Calculations on SbSeTh (space group P4/nmm) (on the lattice of ThSbTe) with AM05 yield a density of states within about 0.2 eV of the Fermi energy of 0.495 states/eV per atom.
Calculations on Pb2HgSn2Te5 (space group P4mm) (at 2 GPa) with LDA yield an atomic volume of 29 A^3/atom.
Calculations on La2CoP2Se (space group P-6m2) with MACE-MPA-0 (machine-learned potential) (remark: without LO-TO splitting) yield a top zone-centre optical mode of 455 cm^-1.
With LDA, we obtain for Ag₂CuSn (space group Pm) an atomic volume of 16 A^3/atom.
Calculations on Li4Ti3Mn5O16 (space group Cm) with PBE+U yield an atomic volume of 11 A^3/atom.
Calculations on Co₃Mn₃Sn₂ (space group P4mm) with SCAN (remark: not the ground state; doubtful: it includes the strain energy of another functional's geometry) yield a formation energy of 0.1 eV per atom.
Calculations on NiTi₂ (space group Fm3̄m) with r2SCAN yield a density of states within about 0.2 eV of the Fermi energy of 1.576 states/eV per atom.
With PBEsol, we obtain for NbZrCN (space group P4/mmm) (-1.5% uniaxial strain along [100], other dimensions held) a DOS at the Fermi level of 0.348 states/eV per atom, a mean carrier speed at the Fermi energy of 7.938 10⁵ m/s, an energy difference ΔE with respect to the unstrained lattice of 4.703 meV per atom and a σ (uniaxial, tension positive) of -8.591 GPa.
With SevenNet-l3i5 (machine-learned potential), we obtain for Ca₂Cd₂HgMgO₆ (space group Cm) a bulk modulus B of 90 GPa.
With LAK, we obtain for Co3Ni2Si10 (space group I4/mmm) an atomic volume of 13 A^3/atom.
With PBE0@PBE, we obtain for As₃Ga₆P₂Sb (space group Cm) a calculated E_g of 1.5 eV.
Experimentally, unstrained TlBiS2 (R-3m) has a volume of 26.59 Å³/atom (295 K, diffraction). Calculations on thallium bismuth sulfide (space group R3̄m) (+1.5% biaxial strain in the (0001) plane) with PBE yield an atomic volume of 28 A^3/atom.
Calculations on Ge₃Ni₃PtSi (space group Pm) (+1.6% biaxial strain in the (001) plane, other dimensions held) with MS2 yield a density of states within about 0.2 eV of the Fermi energy of 0.300 states/eV per atom.
With HSE06, we obtain for MgZn7S6Se2 (space group P3m1) a calculated lowest direct band-gap energy E_dir of 2.765 eV.
Calculations on BaO₉Sr₂Ti₃ (space group P4/mmm) with PBE yield a calculated lowest direct band-gap energy E_dir of 2.112 eV.
With PBEsol, we obtain for I₆PbSrTl₂ (space group C2/m) (-4.5% biaxial strain in the (001) plane, other dimensions held) an energy difference ΔE with respect to the unstrained lattice of 26.13 meV per atom and a direction-averaged in-plane stress σ_ip (positive for tension) of -2.566 GPa.
With revPBE, we obtain for AsMnNi (space group P6̄2m) (at 6 GPa) a density of states within about 0.2 eV of the Fermi energy of 0.744 states/eV per atom, a spin polarisation in the vicinity of the Fermi level of -46.63 % and a maximum local spin moment of 2.513 μ_B.
With PBE0@PBE, we obtain for PbSnO2 (space group Pma2) (-1% biaxial strain in the (001) plane) a calculated E_g of 2.9 eV.
Calculations on C₂SiW (space group P3m1) with PBE yield a density of states within about 0.2 eV of the Fermi energy of 0.402 states/eV per atom.
Calculations on TaW (space group Cmmm) (-1.2% biaxial strain in the (001) plane) with PBEsol yield a lowest q = 0 optical phonon frequency ν_opt (minus sign if imaginary) of 135.2 cm^-1.
With PET-OMAD-S (machine-learned potential), we obtain for Mg3HgO4 (space group Cmmm) an atomic volume of 11 A^3/atom.
Calculations on As₃In₅N₂ (space group R3m) (+0.8% uniaxial strain along [0001]) with PBEsol yield a density of states within about 0.2 eV of the Fermi energy of 0.157 states/eV per atom, an energy difference ΔE with respect to the unstrained lattice of 0.545 meV per atom and a σ (uniaxial, tension positive) of 0.862 GPa.
Calculations on Ge2Si3 (space group R3m) (+1.2% biaxial strain in the (0001) plane) with GFN1-xTB (tight binding) yield a calculated lowest direct band-gap energy E_dir of 0.877 eV.
Calculations on KNaTaNbO6 (space group Pmmm) (-1.6% biaxial strain in the (100) plane) with PBEsol yield an a-axis lattice constant of 3.989 angstrom, a cell parameter along the b axis of 5.520 angstrom, a lattice parameter c of 5.522 angstrom, a crystal density of 5.899 g cm⁻³, a ⟨d_NN⟩ of 2.121 angstrom and a shortest bond length from Ta to its first coordination sphere of 1.955 angstrom.
Experimentally, As (Cmce) at ambient pressure has a volume of 22.43 Å³/atom (diffraction). With PBE+D3(BJ), we obtain for As (space group Cmce) (at 2 GPa) an atomic volume of 21 A^3/atom.
Calculations on ordered CdSe₀.₄Te₀.₆ (space group C2/m) with r2SCAN yield an atomic volume of 26 A^3/atom.
With PBEsol, we obtain for CoO₆Zn₅ (space group P3m1) (+1% biaxial strain in the (0001) plane) a strain along the (0001) plane normal of -1.030 %.
With HSE06@PBE, we obtain for AsGaIn₂P₂ (space group Imm2) a calculated E_g of 1.2 eV.
In the lab, CdTe (F-43m) shows a longitudinal speed of sound of 3.08 km/s, a transverse speed of sound of 1.7 km/s (zincblende, 300 K) and a Debye temperature of 164 K (sphalerite, 0 K). Calculations on cadmium telluride with PET-OMAD-S (machine-learned potential) yield a polycrystalline longitudinal elastic wave velocity v_l of 3.188 km s⁻¹, a S-wave velocity of the polycrystalline material of 1.532 km s⁻¹ and a Debye temperature from elastic constants of 157.9 K.
When Se (P3221) is measured, the highest zone-centre phonon is 237 cm⁻¹ (trigonal selenium, single crystal, A1, Raman). With MACE-MPA-0+D3(BJ) (machine-learned potential), we obtain for trigonal selenium (space group P3₂21) (remark: doubtful: it relaxed to a cell whose proportions differ from the given one's by over 8%; without LO-TO splitting) a top zone-centre optical mode of 206 cm^-1.
Calculations on PbSSnTe (space group C2/m) (-1% uniaxial strain along [010]) with PBE yield an atomic volume of 30 A^3/atom.
Calculations on Al₂B₃GaN₆ (space group P6̄m2) with rVV10 yield a calculated lowest direct band-gap energy E_dir of 1.576 eV.